formula & space group & system & theory & remark & result & experiment \\
\hline
magnesium cyanamide & R-3m, rhombohedral & uniaxial strain ε = -3% along [0001] & PBEsol & - & hole mass (harmonic mean over directions) 1.159 m_e; energy relative to the unstrained cell 10.43 meV/atom; uniaxial stress, positive in tension -10.03 GPa & - \\
BaSrMgGa2P4 & Cm, monoclinic & - & SevenNet-l3i5 (machine-learned potential) & - & energy of formation -0.74 eV per atom & - \\
PdPtLiZn & I4/mmm, tetragonal & - & PBEsol & - & energy of formation -0.53 eV per atom & - \\
Sr2Mo2CP2 & C2/m, monoclinic & - & MS-B86bl & - & density of states within about 0.2 eV of the Fermi level 0.649 states/eV per atom & - \\
MoRh3Pt4 & I4/mmm, tetragonal & - & PET-OMat-S (machine-learned potential) & - & lowest optical phonon at the zone centre (negative if imaginary) 90.68 cm⁻¹ & - \\
CoTa & Pm-3m & - & PBEsol & not the ground state & net moment 0.79 μB per atom & - \\
L10 FeNi & - & under an applied pressure of 8 GPa & EAM (force field) & - & volume 10.1 Å³ per atom & FeNi (P4/mmm) at ambient pressure: volume = 11.49 Å³/atom (diffraction) \\
Ni2B3 & P6_3/mmc, hexagonal & - & PBEsol & without LO-TO splitting & top optical phonon 647 cm⁻¹ & - \\
Ca6Cd2N & Fm-3m, cubic & - & PET-OMat-S (machine-learned potential) & - & longitudinal speed of sound in a polycrystal 3.879 km/s; transverse speed of sound in a polycrystal 2.063 km/s; elastic Debye temperature 223.3 K & - \\
Mg2CdHgTe4 & I-4, tetragonal & under biaxial strain of -1.5% in the (001) plane & r2SCAN & - & volume 34.1 Å³ per atom & - \\
Pb3Au2Zn2P4 & P-3m1, trigonal & - & PET-OMat-S (machine-learned potential) & - & elastic constant C44 26.25 GPa; Poisson's ratio (Hill average) 0.335; longitudinal speed of sound in a polycrystal 3.345 km/s; transverse speed of sound in a polycrystal 1.665 km/s; elastic Debye temperature 197.9 K & - \\
CsCu2P & I4_1/amd, tetragonal & under an applied pressure of 2 GPa & PET-MAD-S 1.6 (machine-learned potential) & - & volume 28.3 Å³ per atom & - \\